Simulation summary

We ran r²SCAN+rVV10 on TmCu2Ge2 (space group I4/mmm) and found that its intermediate principal plasma energy normalized to the largest is 1, its solar absorptance of a flat surface is 44 %, its visible light transmission (VLT) at 10 nm film thickness is 30 %, its negative of the ratio of the real to the imaginary part of the permittivity at 633 nm is 0.13, its reflectance (633 nm) is 52 % and its polarization contrast in reflectance at 633 nm is 12 points.
When Tb2PtAl4Si2 (space group I4/mmm) is calculated with DFT-r2SCAN (remark: 4f moments left out), the magnetization M is 0.0 μB per atom.
When LuNbN2 (space group Pnma) is calculated with Boltzmann equation in r²SCAN, the r2SCAN BTE coherent share of κ_lat at 300 K is 1.02 % and the average frequency-normalised phonon broadening at 300 K at the r2SCAN level is 0.7 %.
We ran DFT-r2SCAN on CaRuGe (space group P4/nmm) and found that its incompressibility is 71 GPa.
We ran r²SCAN+rVV10 on the (001) facet of Cu3HgTe2 (space group C2/m) and found that its E_vac − EF is 5.0 eV.
We ran DFT-r2SCAN on the (010) facet of Zr3ZnN (space group Cmcm) and found that its E_vac − EF is 3.9 eV.
When Cu2TeSe2 (space group C2/m) is calculated with DFT-PBEsol, the magnetization M is 0.0 μB per atom.
We ran DFT-r2SCAN on Sc3MgRu4 (space group Im-3m) (spin-orbit: if heavy) and found that its ρ(300 K) for 8 nm × 8 nm wire (r2SCAN, SOC-corrected where applicable) is 23.4 μΩ cm.
We ran DFT-r2SCAN on VWNi6 (space group P4/mmm) and found that its RMS Fermi velocity vF,rms is 3.59 10⁵ m/s, its intraband plasma frequency for a-axis polarisation is 4.47 eV, its unscreened plasma frequency along b is 4.47 eV and its plasma frequency ωp along c is 2.77 eV.
We ran DFT-r2SCAN on Sc3PdGa3 (space group C2/m) and found that its modulus of elasticity in shear is 47 GPa and its Young's modulus is 120 GPa.
Measurements on Cr2B (I4/mcm) find a volume of 9.67 Å³/atom (diffraction). We ran DFT-r2SCAN on Cr2B (space group I4/mcm) and found that its volume per atom is 9 Å³/atom.
In the lab, LaCuOS (P4/nmm) shows a band gap of 3.1 eV (ZrCuSiAs type). We ran HSE06+D3 on LaCuOS (space group P4/nmm) and found that its calculated bandgap is 2.9 eV.
When La4As3S (space group Cmmm) is calculated with DFT-r2SCAN, the magnetization M is 0.0 μB per atom.
When CdIn2SiAs4 (space group I-42m) is calculated with HSE06+D3, the calculated smallest valence-to-conduction band separation at the same k-point is 1.18 eV, the crystallographic density Dx is 5.54 g/cc and the energy above the convex hull of competing phases is 5 meV per atom.
When La2Au3In5 (space group Cmc21) is calculated with DFT-r2SCAN, the crystallographic density Dx is 9.98 g/cc, the energy above the convex hull of competing phases is -4 meV per atom, the cohesive energy is 3.69 eV atom⁻¹ and the DOS(EF) is 0.42 per eV per atom.
We ran DFT-r2SCAN on Mg5Ag3 (space group I4/mcm) and found that its magnetization M is 0.0 μB per atom.
When Sc5Pd2Al3 (space group Cmcm) is calculated with DFT-r2SCAN, the magnetization M is 0.0 μB per atom.
When the (311) surface of Lu6Mn23 (space group Fm-3m) is calculated with DFT-r2SCAN, the specific surface energy is 1.8 J m⁻².
When Li2ZrTeO6 (space group R3) is calculated with DFT-r2SCAN, the ε∞ is 3.97, the minimum optical phonon frequency at q = 0 is 178 cm-1, the maximum zone-center phonon frequency with LO-TO splitting is 831 cm-1 and the mean infrared-active phonon frequency is 225 cm-1.
When Li2GeTe3 (space group Cmc21) is calculated with HSEsol, the ε(0) is 8.
We ran r²SCAN+U on TbCrO4 (space group I41/amd) and found that its heat of formation is -2.8 eV atom⁻¹.
We ran DFT-r2SCAN on Ca5Pd6Ge6 (space group Im-3m) and found that its energy width of the hyperbolic regime is 0.00 eV, its chroma is 12, its L* is 75, its redness (a*) is -11, its CIELAB yellow-blue coordinate b* is 6 and its lowest plasma energy Ep over electric-field directions is 3.90 eV.
We ran DFT-r2SCAN on LiCuGa2S4 (space group I-4) and found that its incompressibility is 66 GPa.
When AgAsSe (space group Pnma) is calculated with Meep, on r²SCAN+rVV10, the photomask dense-line image contrast is 99.1 % and the best focus (BF) difference between two pitches on the photomask is 6.4 nm.